{"compound": "MnNbTe4", "space_group": "P2/m", "method": "rVV10", "remark": "without LO-TO splitting", "ω_max(Γ) [cm-1]": 213}
{"compound": "F6InSbV", "space_group": "P3", "method": "TASK", "calculated E_gap [eV]": 2.35}
{"compound": "MgZnO2", "space_group": "R3m", "system": "at 2 GPa", "method": "PET-OMat-S (machine-learned potential)", "V/N [Å^3/atom]": 12.1}
{"compound": "Ni2Pt7", "space_group": "P-31m", "system": "under an applied pressure of 5 GPa", "method": "r2SCAN meta-GGA", "density of states within about 0.2 eV of the Fermi energy [states/eV per atom]": 0.875, "largest atomic spin magnetic moment [μ_B]": 1.206}
{"compound": "K2O", "space_group": "Pnma", "method": "DFT-LDA", "V/N [Å^3/atom]": 18.1, "measured": "K2O (Fm-3m): volume = 22.22 Å³/atom (diffraction)"}
{"compound": "Hf2PdW", "space_group": "P4/mmm", "system": "+3% [110] uniaxial strain", "method": "PET-OMat-S (machine-learned potential)", "E_strain [meV per atom]": 8.058, "uniaxial stress σ (positive in tension) [GPa]": 4.766}
{"compound": "MgYAu4", "space_group": "F-43m", "method": "HSE06 hybrid DFT", "incompressibility [GPa]": 110}
{"compound": "CuGeSb", "space_group": "P213", "method": "PET-OMAD-S (machine-learned potential)", "heat of formation [eV atom⁻¹]": 0.12}
{"compound": "GaAlN2", "space_group": "R3m", "system": "+2% biaxial strain in the (0001) plane", "method": "DFT (PBEsol)", "V/N [Å^3/atom]": 11.3}
{"compound": "Y3PdAg2", "space_group": "P4/mmm", "system": "at 1 GPa", "method": "HSE06 hybrid DFT", "V/N [Å^3/atom]": 23.0}
{"compound": "MoCuNi2", "space_group": "Pmm2", "method": "DFT (PBEsol)", "remark": "without LO-TO splitting", "ω_max(Γ) [cm-1]": 270}
{"compound": "t-zirconium(IV) oxide", "system": "under an applied pressure of 5 GPa", "method": "SCAN+rVV10", "V/N [Å^3/atom]": 10.9, "measured": "ZrO2 (P42/nmc) at ambient pressure: volume = 11.13 Å³/atom (diffraction)"}
{"compound": "Hg4SSe3", "space_group": "Pm", "method": "r2SCAN meta-GGA", "mean interatomic distance between mercury and its 4 nearest neighbouring atoms [Å]": 2.652}
{"compound": "Al2C3GaZr6", "space_group": "C2/m", "system": "(001)-plane biaxial strain: -3%", "method": "r2SCAN meta-GGA", "remark": "without LO-TO splitting", "ω_max(Γ) [cm-1]": 623}
{"compound": "aluminum(III) oxide", "space_group": "P63/mmc", "method": "BLYP", "lowest zone-centre optic mode frequency (negative when imaginary) [cm-1]": 145.6}
{"compound": "ZrV2C2", "space_group": "R-3m", "method": "HSE06 hybrid DFT", "V/N [Å^3/atom]": 11.6}
{"compound": "CaClCsS", "space_group": "R3m", "system": "lattice parameters set to CaTlSCl values", "method": "HSE06 hybrid DFT", "calculated smallest direct gap [eV]": 4.325}
{"compound": "dimolybdenum nitride", "space_group": "P-31m", "method": "r2SCAN meta-GGA", "crystallographic density D_x [g cm⁻³]": 9.349, "nearest-neighbor distance averaged over all atoms [Å]": 2.068, "a-axis length [Å]": 5.130, "unit-cell parameter c [Å]": 4.814, "Mo-site bond length averaged over the 3 nearest neighbours [Å]": 2.090, "measured": "Mo2N (fcc, Fm-3m): density = 9.46 g/cm³"}
{"compound": "InGa4As5", "space_group": "Imm2", "method": "DFT (PBEsol)", "remark": "doubtful: the gap is so narrow that the bands may be crossed or inverted", "calculated E_gap [eV]": 0.13, "measured": "Ga0.8In0.2As (alloy, F-43m): band gap = 1.13 eV (film, 300 K, direct, epitaxial single crystal on (100) GaAs, n = 1e17 to 1e18 cm-3, electroreflectance)"}
{"compound": "Ti6AgGe", "space_group": "P-6m2", "method": "PBEsol+DMFT", "maximum long-time d-shell magnetic moment in the paramagnetic phase [μ_B]": 0.285, "max. d-shell μ_inst [μ_B]": 1.697, "effective mass enhancement": 1.298}
{"compound": "Ca2ZrSnN4", "space_group": "P2/m", "method": "HSE06 hybrid DFT", "calculated smallest direct gap [eV]": 2.253}
{"compound": "Rh2O3(II)-type gallium sesquioxide", "system": "+2% [001] uniaxial strain", "method": "r2SCAN+rVV10", "E_strain [meV per atom]": 3.441, "uniaxial stress σ (positive in tension) [GPa]": 5.807}
{"compound": "Co2In3Zr3", "space_group": "P-62m", "method": "MACE-MPA-0 (machine-learned potential)", "heat of formation [eV atom⁻¹]": -0.34}
{"compound": "MgGe2O5", "space_group": "Cmcm", "method": "PET-OMat-S+D3(BJ) (machine-learned potential)", "lowest zone-centre optic mode frequency (negative when imaginary) [cm-1]": 112.5, "average κ_L at 300 K [W/mK]": 5.996, "average κ_L at 300 K (isotopically pure) [W/mK]": 6.048}